DFT results

Compound & Symmetry & Case & Theory & Magnetic moment per atom [Bohr magnetons per atom] & measured \\
\hline
VCo & Pm-3m & - & AM05 & 0.89 & - \\
GdTaO4 & P2/c & - & PBEsol+U & 1.17 & GdTaO4 (C2/c): saturation moment per atom = 1.147 μB (powder, saturating magnetisation at 2 K and 9 T) \\
Hf2ZrTa3Mn6 & Cmmm, No. 65 & - & r2SCAN+rVV10 & 0.14 & - \\
paramontroseite VO2 & Pnma & +5.4% shear strain between [001] and [100] & BEEF-vdW & 0.33 & - \\
Fe2P2O7 (iron(II) diphosphate) & C2/m, No. 12 & - & mTASK & 0.73 & - \\
TaRuPt4 & F-43m, No. 216 & - & LDA & 0.15 & - \\
Gd2AsN & P4/mmm, No. 123 & - & r2SCAN & 3.50 & - \\
Ni2Au & I4/mmm, No. 139 & - & rSCAN & 0.44 & - \\